formula, symmetry, case, method, result, measured
Fe3Zn3B, Pm, -, r2SCAN, highest magnetic moment on any atom 2.43 Bohr magnetons; magnetization 0.91 T; magnitude of the spin polarisation P at the Fermi energy 27 %, -
CsZr18Se4S12, Cmm2, -, r2SCAN, cell volume per atom 21 A^3/atom, -
MoSeS, Pnnm, -, r2SCAN, total magnetic moment per atom 0.0 μB per atom, -
ordered W0.5Mo0.5Se2, Pmma, neutral vacancy on the Se sublattice (V_Se), HSE06+D3, total magnetic moment change ΔM upon vacancy formation 0.00 Bohr magnetons, -
Li4CaO, P4/nmm, -, r2SCAN, compression modulus 25 GPa, -
Zr5In12Sn3, I4/m, -, r2SCAN, compression modulus 86 GPa, -
SrGe2, Pnma, -, r²SCAN+rVV10, compression modulus 39 GPa, -
LiPaO3, I4_1/amd, -, r²SCAN+rVV10, cell volume per atom 11 A^3/atom, -
SnIrCl5, P2_1, -, r2SCAN, mass density 3.86 g/cm³; energy above the convex hull of competing phases 37 meV atom⁻¹; energy of cohesion 3.31 eV/atom, -
ordered Hg0.25Cd0.75S, P-43m, -, r²SCAN with spin-orbit coupling, r2SCAN VBM valley splitting 0.000 meV, -
ScTi6Ru7, R-3, (02-21) surface, r2SCAN, vacuum work function 3.9 eV, -
NaSr6Ni4O15, R32, -, r2SCAN, heat of formation -2.0 eV/atom, -
LiSr2Nb5O10, Cmc2_1, -, a fit to the RPA's screening (on r²SCAN's bands), range-separation parameter of the model dielectric function 1.37 Å⁻¹, -
AgZn2IrO4, P-3m1, -, r2SCAN, mass density 8.17 g/cm³; energy above the convex hull of competing phases 122 meV atom⁻¹; energy of cohesion 4.09 eV/atom, -
wurtzite ZnTe, P63mc, -, DD-RSH-CAM with spin-orbit coupling, calculated band gap 2.5 eV, "ZnTe (P63mc): band gap 2.3 eV (nanostructure, micro-photoluminescence of single nanowires at room temperature)"
CsIn2SbSe2, P-4m2, (114) slab, r²SCAN+rVV10, surface energy γ 0.4 J/m^2, -